Computed values

According to DFT (PBEsol), YGaAl₂N₄ (#25) (+3.6% uniaxial strain along [010]) has an average volume per atom of 12.3 Å^3/atom.
At the HISS level, Na₂MoO₂S₂ (#15) (remark: doubtful: it relaxed to a cell whose proportions differ from the given one's by over 8%) shows a lowest Γ-point phonon frequency excluding acoustic modes (imaginary reported as negative) of 48.77 cm^-1.
According to DFT-LDA, ordered Hg₀.₅Zn₀.₅SnBi₂ (#82) has an average volume per atom of 34.5 Å^3/atom.
According to DFT (PBEsol), NaLiAgAs (F-43m) has a lowest Γ-point phonon frequency excluding acoustic modes (imaginary reported as negative) of 94.49 cm^-1.
According to DFT (PBEsol), ordered In₀.₈Al₀.₂Sb (#44) has a lowest Γ-point phonon frequency excluding acoustic modes (imaginary reported as negative) of 35.05 cm^-1, an average κL at 300 K of 8.498 W/m·K and an orientation-averaged phonon thermal conductivity at 300 K for isotopically pure material of 8.533 W/m·K.
At the CHGNet 0.3.0 (machine-learned potential) level, arsenopyrite-type IrN₂ (-2.4% biaxial strain in the (010) plane) (remark: doubtful) shows a strain energy Es of 16.78 meV/atom and a mean in-plane stress σ∥ (positive = tensile) of -14.03 GPa.
At the rVV10 level, BN (#42) (+3.6% shear strain between [001] and [010]) shows a calculated direct band gap of 4.513 eV. In the lab, BN (hexagonal (layered), P63/mmc) shows a smallest direct gap of 6.42 eV (film, 300 K, photocurrent excitation spectroscopy).
According to vdW-DF3-opt2, ordered Zn₀.₇₅Hg₀.₂₅Se (#38) has a formation energy per atom of -0.46 eV atom⁻¹.
According to PET-OMat-S (machine-learned potential), Ba₂PdCuAl₆ (#166) has an average volume per atom of 23.0 Å^3/atom.
At the HLE17 level, ordered Ga₀.₂₅Al₀.₇₅Sb₀.₂₅As₀.₇₅ (#160) shows a directionally averaged hole effective mass (harmonic mean) of 0.206 m_0.
At the SevenNet-0 (machine-learned potential) level, Hf₂VAu (#123) shows a Hill shear modulus of 32.86 GPa, an isotropic Young's modulus in the Voigt–Reuss–Hill (VRH) scheme of 91.61 GPa, an elastic stiffness coefficient c11 of 197.8 GPa, an elastic stiffness coefficient c12 of 121.2 GPa, an elastic stiffness coefficient c13 of 123.3 GPa and an elastic stiffness coefficient c33 of 171.0 GPa.
According to rVV10, Sr₂H₄SeS₃ (#8) (-3% uniaxial strain along [001], other dimensions held) has a lowest Γ-point phonon frequency excluding acoustic modes (imaginary reported as negative) of 14.50 cm^-1.
At the PBEsol+DMFT level, LaRhAs (P63/mmc) shows a largest persistent d-electron local moment in the paramagnet of 0.098 Bohr magnetons, a largest instantaneous d-shell magnetic moment of 1.182 Bohr magnetons and a m*/m_band of 1.100.
At the PET-OMat-S (machine-learned potential) level, ordered Zr₂Si₀.₅Sn₀.₅ (#97) shows a Hill shear modulus of 79.81 GPa, an isotropic Young's modulus in the Voigt–Reuss–Hill (VRH) scheme of 194.9 GPa, an elastic stiffness coefficient c11 of 206.2 GPa, an elastic stiffness coefficient c12 of 72.55 GPa, an elastic stiffness coefficient c13 of 68.60 GPa and an elastic stiffness coefficient c33 of 216.6 GPa.
At the hybrid DFT (HSE06) level, VTiSiC3 (P3m1) (remark: without LO-TO splitting) shows a highest-frequency Γ mode without LO–TO splitting of 808 cm^-1.
According to SOGGA, CuAlCl₄ (#82) has an average volume per atom of 24.2 Å^3/atom. Measurements on CuAlCl4 (Pna21) find a volume of 25.06 Å³/atom (293 K, diffraction).
At the DFT (PBEsol) level, W₂AlC (#194) shows a basal-plane resistivity due to electron-phonon scattering at 300 K of 25.87 uOhm cm, a c-axis resistivity due to electron-phonon scattering at 300 K of 46.95 uOhm cm, an EPC constant λ of 0.731 and an electron mean free path at 300 K of 3.453 nm.
At the DFT (PBEsol) level, MgAg₂Al₂ (#12) (+2.4% biaxial strain in the (001) plane) shows a density of states within about 0.2 eV of the Fermi energy of 0.239 states/eV per atom and a mean in-plane stress σ∥ (positive = tensile) of 2.165 GPa.
According to DFT (PBEsol), WPt₅ (#189) (+3% uniaxial strain along [1-100], other dimensions held) has a lowest Γ-point phonon frequency excluding acoustic modes (imaginary reported as negative) of 68.82 cm^-1.
At the DFT (PBEsol) level, PtAl4Ge (P4/mmm) shows a ρ0λ along c of 23.20 10⁻¹⁶ Ω m².
According to hybrid DFT (HSE06), Hf₃N₄ (#12) (-1.5% biaxial strain in the (001) plane) has a calculated direct band gap of 1.869 eV. In the lab, unstrained Hf3N4 (cubic (c-Hf3N4), I-43d) shows a band gap of 1.8 eV.
At the SevenNet-0 (machine-learned potential) level, Co4N (Pm-3m) (-1.5% biaxial strain in the (111) plane) shows a lowest Γ-point phonon frequency excluding acoustic modes (imaginary reported as negative) of 75.73 cm^-1.
According to PET-OMat-S (machine-learned potential), Ge₂BiGaSe₅ (#8) (on the lattice of Ge2BiSbSe5) (remark: without LO-TO splitting) has a highest-frequency Γ mode without LO–TO splitting of 236 cm^-1.
At the PET-OMAD-S (machine-learned potential) level, YSc₃Ag₄ (#229) shows an isotropic aggregate VS of 2.105 km/s and a ΘD (elastic) of 258.0 K.
At the HISS level, Pb2SnSiAs4 (I-4) (on the lattice of Cd2SnSiAs4) shows a calculated VBM–CBM gap of 0.00 eV.
At the GW (G₀W₀@HSE06) level, RbKZnO₂ (#107) shows a calculated direct band gap of 4.564 eV.
According to WC, Mg₃Se₂Te (#44) (remark: without LO-TO splitting) has a highest-frequency Γ mode without LO–TO splitting of 295 cm^-1.
According to DFT-LDA, InTiF5 (Imm2) has a calculated direct band gap of 2.231 eV.
According to PET-OMat-S (machine-learned potential), ZnGa₂Se₂ (#166) has a formation energy per atom of -0.29 eV atom⁻¹.
At the DFT (r2SCAN) level, powellite (CaMoO₄) (+1% biaxial strain in the (110) plane) shows a static dielectric constant of 11.0. Measurements on unstrained CaMoO4 (scheelite, tetragonal, I41/a) find a static permittivity of 10.79 (ceramic, microwave dielectric measurement).
According to r²SCAN+D3(BJ)-ATM, BeCd2Te3 (Cmc21) has a formation energy per atom of -0.49 eV atom⁻¹.
At the DFT (r2SCAN) level, B-type Y₂O₃ (+2.25% uniaxial strain along [100]) shows an average volume per atom of 13.9 Å^3/atom. Experimentally, unstrained Y2O3 (Ia-3) has a volume of 15.07 Å³/atom (298 K, diffraction).